NaMnCrF6 (P321): calculated and measured properties

Volume: expt.: 12.98 Å³/atom (diffraction) | calculated: r2SCAN+U 12.91 Å³/atom
Density: expt.: 3.52 g/cm³ (single crystal) | calculated: r2SCAN+U 3.49 g/cm³
Curie temperature: expt.: 21 K | calculated: r2SCAN+U 13 K